Computed values

Calculations on WNbSe2Te2 (P3m1, No. 156) with rVV10 yield a computed band gap Eg of 0.00 eV. With r2SCAN, we obtain for the (010) surface plane of CoNiAl5 (Cm, No. 8) (4.2 Å film) a mean density of states in a window of roughly ±0.2 eV centred on EF of 0.679 states/eV per atom. Calculations on Rb4CaCd3Cl12 (Im-3m) with LDA yield a theoretical density of 3.537 g/cm^3, an average nearest-neighbour interatomic distance of 2.758 Å, a unit-cell parameter a of 10.24 Å, a mean bond length at the Ca site for 6-fold coordination of 2.598 Å and a mean bond length at the Cd site for 6-fold coordination of 2.548 Å. With PET-OMat-S (machine-learned potential), we obtain for the (11-20) surface plane of Al2AsSb (R3m, No. 160) (4.2 Å film) a surface energy σ of 0.47 J m-2. Calculations on an Al atom occupying a Si lattice site (site 1 of 3) in Si3GeO8 (P1, No. 1) (1 in 6) with BLYP+D3(BJ) yield a M_tot per cell of 1 μB and a largest single-site spin moment (m_max) of 0.207 μB. Calculations on WSnTe3Se (C2/m) with r2SCAN yield a theoretical density of 6.689 g/cm^3, an average nearest-neighbour interatomic distance of 2.698 Å, a unit-cell parameter a of 14.44 Å, a length of lattice vector b of 7.242 Å, a c of 8.983 Å and a β angle of the conventional unit cell of 126.1 deg. With PBEsol, we obtain for the (001) surface of TaNb2C3 (I4/mmm) (13.4 Å film) a mean density of states in a window of roughly ±0.2 eV centred on EF of 0.311 states/eV per atom. With PBE+D3(BJ), we obtain for InGaSe2 (R3m, No. 160) an effective mass of electrons of 0.07 m_0. With PBE, we obtain for the (11-20) surface of TaNbC (P3m1) (6.2 Å film) a workfunction of 3.45 eV. Calculations on the (001) surface of GeSiO4 (P21/c) (7.0 Å film) with PBEsol+D3(BJ) (remark: doubtful: it includes the strain energy of another functional's geometry) yield a surface energy σ of 2.14 J m-2. Calculations on the (11-20) surface plane of Be2YN2Br (P-6m2, No. 187) (9.4 Å film) with r2SCAN (remark: doubtful: it includes the strain energy of another functional's geometry) yield a surface energy σ of -1.00 J m-2. With LDA, we obtain for a (100)-cut slab of MgPb (about 11 Å thick (on the ordered crystal's own axes), with Li for the outermost Mg) a workfunction of 3.84 eV. With PET-MAD-S 1.6 (machine-learned potential), we obtain for Cs2HF (R-3m, No. 166) (remark: without LO-TO splitting) a highest optical phonon frequency at Γ of 624 cm^-1. Calculations on the (100) surface plane of KZnBi (P4/nmm, No. 129) (4.7 Å film) with HSE06+D3(BJ) yield a computed band gap Eg of 0.48 eV. With rev-vdW-DF2, we obtain for W2Mo2S3Te5 (Pm, No. 6) a computed widest DOS gap near the Fermi level EF of 0.269 eV and a computed gap between the highest occupied and lowest unoccupied levels of 0.269 eV. Calculations on the (11-20) surface plane of Ge5Si2C (P3m1, No. 156) (9.4 Å film) with PET-OMAD-S (machine-learned potential) yield a surface energy σ of 0.87 J m-2. With SevenNet-l3i5 (machine-learned potential), we obtain for Zn2PBr (P2) a formation enthalpy of -0.41 eV/atom. Calculations on BAs (P-6m2, No. 187) with HSE06@PBE yield a computed Eg (direct) of 1.080 eV. Experimentally, BAs (zinc blende, F-43m) has a smallest direct gap of 4.12 eV (300 K, spectroscopic ellipsometry). With PBE, we obtain for the (010) surface plane of HfTiSi2 (P21/m, No. 11) (9.3 Å film) a computed band gap Eg of 0.00 eV. With LDA, we obtain for a (10-10)-cut slab of Pd3PtTe4 (about 7 Å thick) a computed band gap Eg of 0.00 eV. With AM05, we obtain for a neutral missing Sb atom in Li2TaSbO6 (R3, No. 146) (40-atom cell) a M_tot per cell of 5 μB and a largest single-site spin moment (m_max) of 0.879 μB. Calculations on a Bi atom occupying a Sb lattice site in Hf6NiSb2 (P-62m, No. 189) (25% Bi) with r2SCAN yield a mean density of states in a window of roughly ±0.4 eV centred on EF of 0.565 states/eV per atom. With r2SCAN, we obtain for B substituting for C in Hf2InC MAX phase (P63/mmc) (25% B) a mean density of states in a window of roughly ±0.4 eV centred on EF of 0.312 states/eV per atom. Calculations on the (11-20) surface plane of Cd2ZnTe3 (P3m1, No. 156) (9.2 Å film) with rev-vdW-DF2 yield an IP of 5.46 eV. Calculations on InGaAl2Sb4 (Pm, No. 6) with LDA yield a Debye temperature from elastic wave velocities of 257.1 K. With PBE, we obtain for a neutral Zr vacancy (site 2 of 2) in Zr3Ta2C5 (C2/m) (30-atom cell) a mean density of states in a window of roughly ±0.4 eV centred on EF of 0.208 states/eV per atom. With PBE+D3(BJ), we obtain for a neutral missing Al atom in GaAlN2 (P3m1, No. 156) (36-atom cell) a M_tot per cell of 3 μB and a largest single-site spin moment (m_max) of 0.241 μB. With PBEsol, we obtain for TiVSi4 (F222, No. 22) a unit-cell parameter a of 4.664 Å, a length of lattice vector b of 8.059 Å, a c of 8.408 Å, a theoretical density of 4.437 g/cm^3, an average nearest-neighbour interatomic distance of 2.488 Å and a mean bond length at the V site for 10-fold coordination of 2.617 Å. With RPBE, we obtain for the (10-10) surface of ZrTi2C3 (P-3m1) (11.0 Å film) a workfunction of 3.34 eV. With LDA, we obtain for a 2D sheet of As2Si3O9 (P63/m, No. 176) (1 layer) an effective mass of electrons of 8.70 m_0. With r2SCAN, we obtain for rutile MgF2 a unit-cell parameter a of 4.622 Å, a c of 3.046 Å, a theoretical density of 3.180 g/cm^3, an average nearest-neighbour interatomic distance of 1.980 Å and a mean bond length at the Mg site for 6-fold coordination of 1.990 Å. As measured, MgF2 (P42/mnm) has a = 4.64, c = 3.06 Å (rutile) and a density of 3.2 g/cm³ (polycrystal, hot-pressed). With PBE+D4, we obtain for a sheet of GaS (R-3m) (2 layers) an electron affinity χ of 3.94 eV.